| compound | symmetry | case | method | remark | result | lab value |
|---|---|---|---|---|---|---|
| MoPF | P-6m2 | - | rev-vdW-DF2 | doubtful | max. atomic spin moment m_s 0.448 μ_B | - |
| CrF6Zn | R-3 | - | GGA-PBE | - | max. atomic spin moment m_s 1.976 μ_B | - |
| FeLa2O6Sc | P4/mmm | at 6 GPa | GGA-PBE | doubtful | max. atomic spin moment m_s 2.029 μ_B | - |
| Eu2Pd5Sn4 | Cmce | - | PBE+U | - | max. atomic spin moment m_s 6.750 μ_B | - |
| CdMnTe2 | Cm | - | GGA-PBE | - | max. atomic spin moment m_s 4.027 μ_B | - |
| C2Na2NiO6 | R-3 | - | r2SCAN meta-GGA | - | max. atomic spin moment m_s 1.720 μ_B | - |
| Fe3NRh | Pm-3m | - | DFT-LDA | - | max. atomic spin moment m_s 1.591 μ_B; Poisson's ratio (Voigt–Reuss–Hill average) 0.272; longitudinal wave speed c_L in a polycrystal 6.182 km/s; polycrystalline transverse sound velocity 3.459 km/s; Debye temperature derived from elastic moduli 529.6 K | - |
| BaPbFeBiO6 | F-43m | spins ferromagnetic | DFT-LDA | - | max. atomic spin moment m_s 2.541 μ_B | - |
| Cr2HfSi2 | Pbcm | - | GGA-PBE | - | max. atomic spin moment m_s 0.680 μ_B | - |
| CrN | I4/mmm | +1.2% biaxial strain in the (001) plane | DFT-LDA | - | max. atomic spin moment m_s 1.608 μ_B; elastic strain energy 5.281 meV atom⁻¹; average of the two in-plane principal stresses (tension taken as positive) 8.659 GPa | unstrained CrN (orthorhombic, Pnma): ordered moment = 2.4 μB (for Cr) |
| Ag3FeNa3O4 | P6_3mc | - | r2SCAN meta-GGA | - | max. atomic spin moment m_s 3.730 μ_B | - |
| Cr3RuZr2 | P6_3/mmc | - | GGA-PBE | - | max. atomic spin moment m_s 0.000 μ_B | - |
| rhombohedral BiFeO3 | R3c | +3% biaxial strain in the (0001) plane, other dimensions held | PBE+U | - | max. atomic spin moment m_s 4.067 μ_B | unstrained BiFeO3 (R3c): ordered moment = 3.8 μB (for Fe, approximate) |
| FLi5O4V | Cm | - | PBE+U | - | max. atomic spin moment m_s 0.970 μ_B | - |
| Al2CoO4 | Fd-3m | - | GGA-PBEsol | not the ground state | max. atomic spin moment m_s 2.329 μ_B | ordered moment = 1.9 μB (spinel, for Co, collinear, along [001]) |
| V3Fe8CdO16 | Pmm2 | - | r2SCAN meta-GGA | - | max. atomic spin moment m_s 4.010 μ_B | - |
| F2Mn2O4S | C2/c | - | PBE+U | - | max. atomic spin moment m_s 4.680 μ_B | - |
| Sr2NiIn4Ga6 | I4/mmm | - | GGA-PBE | - | max. atomic spin moment m_s 0.000 μ_B | - |
| O8Ti3V | P-4m2 | - | GGA-PBE | - | max. atomic spin moment m_s 0.955 μ_B | - |
| O6RuSr2Y | R-3 | - | GGA-PBE | - | max. atomic spin moment m_s 1.983 μ_B | O6RuSr2Y (P21/c): ordered moment = 1.96 μB (powder, for Ru, neutron diffraction) |
| FeNaO2 | R-3m | spins alternating (11-20) planes | DFT-LDA | - | max. atomic spin moment m_s 0.944 μ_B; total energy with respect to the ferromagnetically initialised solution 44.68 meV per Fe atom | FeNaO2 (β, Pna21): ordered moment = 4.2 μB (for Fe, 290 K) |
| NaNiO4P | Pnma | - | PBE+U | - | max. atomic spin moment m_s 1.790 μ_B | - |
| F7MnNa2V | Imma | - | r2SCAN meta-GGA | - | max. atomic spin moment m_s 4.590 μ_B | - |
| Na2Mn2PAs | P4mm | spins alternating (100) planes | r2SCAN meta-GGA | - | max. atomic spin moment m_s 3.596 μ_B | - |
| SeV | Cmcm | - | GGA-PBE | - | max. atomic spin moment m_s 2.125 μ_B | - |
| RbFeF3 | Pm-3m | - | SCAN | not the ground state | max. atomic spin moment m_s 3.658 μ_B | ordered moment = 4.3 μB (perovskite, for Fe, neutron diffraction) |
| HgMnSSe | P3m1 | - | GGA-PBE | - | max. atomic spin moment m_s 4.801 μ_B | - |
| AgLiMn2O4 | P2/m | spins alternating (100) planes | GGA-PBE | - | max. atomic spin moment m_s 3.577 μ_B; total energy relative to the ferromagnetically initialized calculation -3.95 meV per Mn atom | - |
| Al9EuFe3 | C2/m | - | PBE+U | - | max. atomic spin moment m_s 6.680 μ_B | - |
| B6EuFe6Mn6 | R-3m | - | PBE+U | - | max. atomic spin moment m_s 6.660 μ_B | - |
| B2Ba2FeO6 | P2_1/c | - | r2SCAN meta-GGA | - | max. atomic spin moment m_s 3.650 μ_B | - |
| ScVC2 | P63/mmc | - | GGA-PBE | - | max. atomic spin moment m_s 0.000 μ_B | - |